Computed values

SevenNet-0 (machine-learned potential) gives YZnGaO4 [R3m] a formation enthalpy of -2.37 eV atom⁻¹.

r2SCAN gives CoPt2NiSi4 [Pm] (remark: doubtful: it includes the strain energy of another functional's geometry) a formation enthalpy of -0.59 eV atom⁻¹.

PET-OMat-S (machine-learned potential) predicts that LaHf3Bi5 [P-62m] has a formation enthalpy of 0.31 eV atom⁻¹.

PBE predicts that In2ScAlO6 [P4/mmm] has a formation enthalpy of -1.78 eV atom⁻¹.

r2SCAN predicts that Al3NAs2 [P3m1] has a formation enthalpy of -0.56 eV atom⁻¹.

PBEsol+D3(BJ) gives cubic silicon nitride (remark: doubtful: it includes the strain energy of another functional's geometry) a formation enthalpy of -1.24 eV atom⁻¹. Experiment gives it a formation enthalpy of -776 kJ/mol (powder, oxide melt drop solution calorimetry).

rev-vdW-DF2 predicts that Pb6GaBi [R-3m] (remark: doubtful: it includes the strain energy of another functional's geometry) has a formation enthalpy of 0.06 eV atom⁻¹.

PBEsol predicts that Cd2SSe [R-3m] has a formation enthalpy of -0.49 eV atom⁻¹.

rev-vdW-DF2 gives Rb2PdAgF6 [Fm-3m] (remark: doubtful: it includes the strain energy of another functional's geometry) a formation enthalpy of -2.01 eV atom⁻¹.

MACE-MPA-0 (machine-learned potential) predicts that TaS2 (tantalum disulfide) [Pnnm] has a formation enthalpy of -0.88 eV atom⁻¹. Measurements on TaS2 (phase not stated) find a formation enthalpy of -84.6 kcal/mol (298 K).

PBEsol predicts that TiTa2NbN4 [P2/m] has a formation enthalpy of -1.33 eV atom⁻¹.

PBE gives MgSiP2 (magnesium silicon phosphide) [Pna21] (remark: doubtful: it includes the strain energy of another functional's geometry) a formation enthalpy of -0.44 eV atom⁻¹.

r2SCAN predicts that Ru2CoNiSi8 [Cm] has a formation enthalpy of -0.40 eV atom⁻¹.

PBEsol gives stannite Cu2ZnGeTe4 a formation enthalpy of -0.14 eV atom⁻¹.

PBE gives PbMgFeH6 [F-43m] a formation enthalpy of 0.04 eV atom⁻¹.

PBE gives BaZrIr6Si4 [P6/mmm] a formation enthalpy of -0.60 eV atom⁻¹.